DFT results

MACE-MPA-0 (machine-learned potential) run on SnPbSi6 (No. 160) finished: formation enthalpy = 0.21 eV/atom
PET-OMat-S (machine-learned potential) run on tetragonal Ag2HgI4, +2.4% biaxial strain parallel to (001), zero out-of-plane strain finished: energy relative to the unstrained structure = 3.217 meV atom⁻¹, average of the two in-plane principal stresses (tension taken as positive) = 0.501 GPa
AM05 run on CdGa2S4 (No. 227) finished: hole effective mass (harmonic mean over directions) = 0.692 m₀; vs measured: CdGa2S4 (I-4): hole mass 0.59 m_e (single crystal, 10 K, analysis of measured exciton spectra)
PBE run on rock-salt NbC (Fm-3m) finished: DOS within ~0.2 eV of EF = 0.372 states/eV per atom, Fermi-surface average of vF = 8.016 10⁵ m/s, isotropically averaged Drude plasma energy = 7.452 eV, mean ρ0 × λ over crystal directions = 7.166 10⁻¹⁶ Ω m²
PBEsol run on SrLaGaO4 (No. 107), (100) biaxial strain, ε = -0.5% (remark: without LO-TO splitting) finished: highest-frequency Γ mode without LO–TO splitting = 666 cm⁻¹; vs measured: unstrained SrLaGaO4 (alloy, I4/mmm): highest zone-centre phonon 663.2 cm⁻¹ (300 K, infrared reflectance fit)
PW91 run on InGa2N3 (No. 8), uniaxial strain ε = -3% along [010] finished: theoretical direct band gap = 0.410 eV
LDA run on CoPd3Ge2Si2 (Pm), at 9 GPa finished: V/N = 13.5 A^3/atom
MACE-MPA-0 (machine-learned potential) run on SiGe2Sb4 (P21/m) (remark: doubtful: it relaxed to a cell whose proportions differ from the given one's by over 8%) finished: formation enthalpy = 0.30 eV/atom